Computed values

Crystal  Space group  System  Theory  Remark  Result  expt.
MnAuSi  F4̄3m  -  PET-OMat-S (machine-learned potential)  -  heat of formation 0.05 eV per atom  -
B2 AlRu  Pm3̄m  +1% biaxial strain in the (111) plane, other dimensions held  PBE  without LO-TO splitting  highest Γ-point phonon frequency 307 cm-1  -
Ru₂SrBaO₆  Imm2  -  PW91  -  N(E) within ~0.2 eV of EF 0.428 states/eV per atom; spin polarization ratio near the Fermi energy -23.20 %; largest atomic spin magnetic moment 1.242 μ_B  -
NbYO₄  Cmmm  -  MACE-MPA-0 (machine-learned potential)  -  bulk elastic modulus 161 GPa  -
ZrLa₂BaO₆  P2₁/c  -  PBEsol  -  atomic volume 16.8 Å^3/atom  -
Cd₄S₂SeTe  Cm  -2% biaxial strain in the (001) plane  r2SCAN  doubtful  hole eff. mass (directional harmonic avg.) 0.333 m_e  -
Al₂Ga₂N₃As  P3m1  +2% uniaxial strain along [11-20]  CHGNet 0.3.0 (machine-learned potential)  doubtful: it relaxed to a cell whose proportions differ from the given one's by over 8%  atomic volume 13.6 Å^3/atom  -
PbMgSb4O12  P-31m  -  PBEsol  -  atomic volume 13.1 Å^3/atom  -
Ge2V2Te5  P-3m1  -  rev-vdW-DF2  -  spin polarization ratio near the Fermi energy 95.30 %; largest atomic spin magnetic moment 2.041 μ_B  -
ordered Ga₀.₂Al₀.₈P  Imm2  -  MACE-MPA-0 (machine-learned potential)  -  Debye temperature from elastic wave velocities 489.6 K  -
ZrVN2  P-6m2  -  PBE+SOC  -  N(E) within ~0.2 eV of EF 0.492 states/eV per atom  -
In4GaP2As3  Imm2  +3% biaxial strain in the (100) plane  MACE-MPA-0 (machine-learned potential)  -  strain energy 16.18 meV/atom; avg. in-plane stress (+ = tension) 3.086 GPa  -
Ge3Sn2C3  P3m1  -  PBEsol  -  N(E) within ~0.2 eV of EF 0.186 states/eV per atom  -
Co₂Pd  P6₃/mmc  -  PBEsol  -  magnetic moment per atom 1.33 μB per atom  -
ZrC  P6₃mc  -1% biaxial strain in the (0001) plane  PET-MAD-S 1.6 (machine-learned potential)  -  strain energy 1.654 meV/atom; avg. in-plane stress (+ = tension) -1.684 GPa  -
ordered GaSb₀.₂₅As₀.₇₅  P4̄3m  -  PBEsol+D3(BJ)  -  hardness (Vickers, empirical estimate) 6.093 GPa; longitudinal wave velocity of the polycrystalline aggregate 4.723 km/s; S-wave velocity of the polycrystalline material 2.695 km/s; Debye temperature from elastic wave velocities 311.9 K  -
ScSb5O12  R-3m  -  PBEsol  -  theoretical density 5.910 g/cm3; mean nearest-neighbour (NN) spacing 2.008 Å; lattice parameter a 7.284 Å; unit-cell edge length c 15.52 Å; ⟨d⟩ from the Sc site to its 12 NNs 2.555 Å  -
NbSe2  -  sheet  PBE  without LO-TO splitting  highest Γ-point phonon frequency 282 cm-1  -
Mo₂WZrN₄  P2/m  at 4.5 GPa  MACE-MPA-0 (machine-learned potential)  -  atomic volume 10.5 Å^3/atom  -
Ti  Im-3m  -  PBEsol  -  atomic volume 16.7 Å^3/atom  volume = 17.68 Å³/atom (298 K, diffraction)
In₂NP  R3m  +2% biaxial strain in the (0001) plane, other dimensions held  PBE  -  mean nearest-neighbour (NN) spacing 2.335 Å; minimum first-shell coordination distance d_min of N 2.194 Å; d_max from N to its first coordination shell 2.362 Å  -
Zn₃CdS₃Te  P3m1  -  PET-OMAD-S (machine-learned potential)  -  bulk elastic modulus 62 GPa  -
CrScO₃  R3c  spins alternating (0001) planes  PBE+U  -  magnetic moment per atom 0.00 μB per atom  -
ordered FeSe₀.₅Te₀.₅  Pmmn  -  PBEsol  -  lattice parameter a 3.879 Å; cell length b 4.932 Å; unit-cell edge length c 6.672 Å; theoretical density 8.282 g/cm3; mean nearest-neighbour (NN) spacing 2.478 Å; minimum first-shell coordination distance d_min of Se 2.442 Å  -
CuRh₃  Pmmm  on the lattice of Pt3Cu  AM05  -  N(E) within ~0.2 eV of EF 1.461 states/eV per atom; average vF 2.577 10⁵ m/s  -
NbSbI  P6̄m2  -  PW91  -  theoretical energy band gap 0.00 eV  -
NiAs-type BiNi  -  -  PBE  -  lattice parameter a 4.170 Å; unit-cell edge length c 5.250 Å; theoretical density 11.24 g/cm3; mean nearest-neighbour (NN) spacing 2.683 Å  a = 4.072, c = 5.345 Å (NiAs type)
NbTi₂Hf₂N₅  Cm  +2% uniaxial strain along [001]  MACE-MPA-0 (machine-learned potential)  -  atomic volume 10.9 Å^3/atom  -
SnPbSeTe  P21/m  +2.4% biaxial strain in the (100) plane, other dimensions held  PBEsol  doubtful  strain energy 10.40 meV/atom  -
Al₃PAs₂  Imm2  -  PET-MAD-S 1.6 (machine-learned potential)  -  Debye temperature from elastic wave velocities 423.3 K  -
In₂Pt  Fm3̄m  -  MACE-MPA-0 (machine-learned potential)  -  softest optical mode frequency at q = 0 (negative if unstable) 126.8 cm-1  -
SiC₇  P4̄3m  +1.6% biaxial strain in the (001) plane  PET-OMat-S (machine-learned potential)  -  softest optical mode frequency at q = 0 (negative if unstable) 523.0 cm-1  -